Calculated properties

[HSE06 hybrid DFT] scandium tin antimonide Sc2SnSb (space group R-3m): density of states N(E) averaged over approximately EF ± 0.2 eV = 0.354 states/eV per atom, average Fermi velocity = 6.530 10⁵ m/s
[SCAN] MgHgSn2As3P (space group P1) (remark: doubtful: it includes the strain energy of another functional's geometry): formation energy from the elements = -0.2 eV per atom
[WC] Ir-Pd compound IrPd3 (space group Pm-3m): V/N = 15 A^3/atom
[r2SCAN meta-GGA] CaZrSiGeO7 (space group P1): conduction-band effective mass = 0.57 m_0
[rMS-RPBEl] Cu3AsS4 (space group P-43m), +2.4% (001) biaxial strain, out-of-plane dimension fixed: density of states N(E) averaged over approximately EF ± 0.2 eV = 0.383 states/eV per atom, E(ε) − E(0) = 8.417 meV/atom, mean biaxial stress (tension positive) = 3.616 GPa
[r2SCAN meta-GGA] PdTe2 (palladium ditelluride) (space group Pa-3): vL (polycrystal) = 3.640 km/s, speed of sound (shear waves, polycrystal) = 1.679 km/s, Debye temperature from elastic constants = 193.3 K; vs experiment: PdTe2 (trigonal CdI2 type, P-3m1): Debye temperature = 202 K (single crystal, calorimetric, thermal relaxation calorimetry)
[PET-OMat-S (machine-learned potential)] ordered In0.25Ga0.75P0.75Sb0.25 (space group P3m1), -0.8% (11-20) biaxial strain: minimum optical phonon frequency ω_min at the Γ point (imaginary modes negative) = 35.19 cm-1
[DFT (PBEsol)] SnO2 (tin(IV) oxide) (space group C2/m) (remark: doubtful): static relative permittivity = 12; vs experiment: SnO2 (P42/mnm): static permittivity = 9 (ceramic)
[PET-MAD-S 1.6 (machine-learned potential)] CaSrNI (space group P-3m1): single-crystal elastic constant C44 = 28.00 GPa, Poisson's ratio νH in the Hill approximation = 0.235, vL (polycrystal) = 4.480 km/s, speed of sound (shear waves, polycrystal) = 2.637 km/s, Debye temperature from elastic constants = 298.3 K
[r2SCAN meta-GGA] CrNiP (space group P-62m): density of states N(E) averaged over approximately EF ± 0.4 eV = 0.435 states/eV per atom, spin polarization near the Fermi level = 31.35 %, frequency of the highest optical mode at Γ in the computed cell = 379.5 cm-1, maximum atom-resolved spin moment = 3.021 μ_B
[r2SCAN meta-GGA] Al4N3P (space group P-43m), +1.5% (001) biaxial strain (remark: without LO-TO splitting): highest optical phonon frequency at Γ = 598 cm-1
[DFT (PBEsol)] ordered CdS0.2Se0.8 (space group I-4m2): V/N = 27 A^3/atom
[WC] YAu2In (space group Fm-3m), on the lattice of ZrAu2In: minimum optical phonon frequency ω_min at the Γ point (imaginary modes negative) = 91.64 cm-1
[r²SCAN+SOC] ordered Ge0.8Sn0.2 (space group R3m): V/N = 25 A^3/atom
[DFT (PBEsol)] Al3B2NAs4 (space group R3m): density of states N(E) averaged over approximately EF ± 0.2 eV = 0.140 states/eV per atom
[vdW-DF3-opt1] ZrTi2N3 (space group P4/mmm): density of states N(E) averaged over approximately EF ± 0.4 eV = 0.408 states/eV per atom
[rVV10] MnTe2 (space group P-3m1): minimum optical phonon frequency ω_min at the Γ point (imaginary modes negative) = 87.02 cm-1
[DFT (PBEsol)] Ti-Nb-Ni compound Ti3NbNi2 (space group P4/mmm): calculated VBM–CBM gap = 0.0 eV
[r2SCAN meta-GGA] hafnium tantalum titanium nitride Hf2TaTiN2 (space group Amm2): V/N = 14 A^3/atom
[HSE06 hybrid DFT] ordered Cd0.5Zn0.5CuO2 (space group P-42m): VRH shear modulus G = 44.78 GPa, Young's modulus E in the Hill approximation = 119.2 GPa, frequency of the highest optical mode at Γ in the computed cell = 616.7 cm-1, maximum atom-resolved spin moment = 0.743 μ_B, Poisson's ratio νH in the Hill approximation = 0.331, vL (polycrystal) = 5.222 km/s
[r2SCAN meta-GGA] ordered GaP0.25As0.25Sb0.5 (space group Pmm2): calculated minimum vertical band gap = 0.569 eV
[DFT (PBEsol)] Ta4GaC2As (space group P-6m2), on the lattice of Ta4SnC2As: phonon-limited basal-plane resistivity at 300 K = 16.19 micro-ohm cm, phonon-limited electrical resistivity ρc at 300 K = 78.86 micro-ohm cm, electron-phonon coupling strength λ = 0.387, electronic mean free path at T = 300 K = 7.164 nm
[r2SCAN meta-GGA] Hf-Nb-Al compound Hf2NbAl (space group P4/mmm): V/N = 19 A^3/atom
[DFT-LDA] strontium magnesium hydride SrMg2H6 (space group P-31m): conduction-band effective mass = 0.49 m_0
[MS-PBEl] KTiF2BrCl (space group I4/mmm) (remark: doubtful: it includes the strain energy of another functional's geometry): alloy formation enthalpy from the P4/mmm parent compounds KTiF2Cl2 and KTiF2Br2 = 3.157 meV/atom
[r2SCAN meta-GGA] hafnium zirconium nitride HfZrN (space group Pmn21): V/N = 16 A^3/atom
[MACE-MPA-0 (machine-learned potential)] Rh-Zn compound Rh3Zn (space group Pm-3m): formation energy from the elements = -0.1 eV per atom
[HSE06 hybrid DFT] Sc-Mn-Ir compound Sc2Mn3Ir (space group R-3m) (remark: doubtful: it relaxed to a cell whose proportions differ from the given one's by over 8%): calculated VBM–CBM gap = 0.0 eV
[DFT (PBEsol)] scandium ruthenium cobalt carbide ScRuCo2C (space group P4/mmm) (remark: without LO-TO splitting): highest optical phonon frequency at Γ = 581 cm-1
[DFT (PBEsol)] potassium gold sulfide KAuS (space group Cmcm): formation energy from the elements = -0.7 eV per atom
[DFT (PBEsol)] La-Ir-Ga compound LaIr2Ga2 (space group I4/mmm): V/N = 18 A^3/atom
[DFT (PBEsol)] potassium lutetium gallium oxide K2LuGaO4 (space group P2/m): B0 = 102 GPa